Computed values

| Crystal | Space group | lab value | Theory | Theoretical VBM–CBM gap [eV] |
|---|---|---|---|---|
| strontium metatantalate | P-31m, no. 162 | SrTa2O6 (Pnma): band gap 4.4 eV (powder, diffuse-reflection absorption spectroscopy) | hybrid DFT (HSE06) | 6.1 |
| LiHfF5 | I-4, no. 82 | - | DFT (r2SCAN) | 7.8 |
| chalcopyrite copper gallium telluride | - | band gap 1.23 eV (chalcopyrite) | r2SCAN+rVV10 | 0.8 |
| CuMg2IBr4 | P21/m | - | hybrid DFT (HSE06) | 3.2 |
| CaRh2O4 | Pnma, no. 62 | - | GW (G0W0@r2SCAN) | 2.2 |
| K2NaBi | Fm-3m, no. 225 | - | hybrid DFT (HSE06) | 0.2 |
| CsAgI2 | Cmcm | - | hybrid DFT (HSE06) | 3.2 |
| SnP2S6 | Fdd2, no. 43 | SnP2S6 (layered rhombohedral R3): band gap 2.3 eV (single crystal, UV-Vis-NIR transmission) | hybrid DFT (HSE06) | 2.6 |
| lithium imide | P21/m, no. 11 | - | DFT (r2SCAN) | 3.2 |
| RbAuS | Cmcm, no. 63 | - | hybrid DFT (HSE06) | 2.9 |
| Bi3(TeO6)(BO3) | P63 | - | hybrid DFT (HSE06) | 4.0 |
| trifluoramine oxide | Pnma, no. 62 | - | r2SCAN+D4 | 6.1 |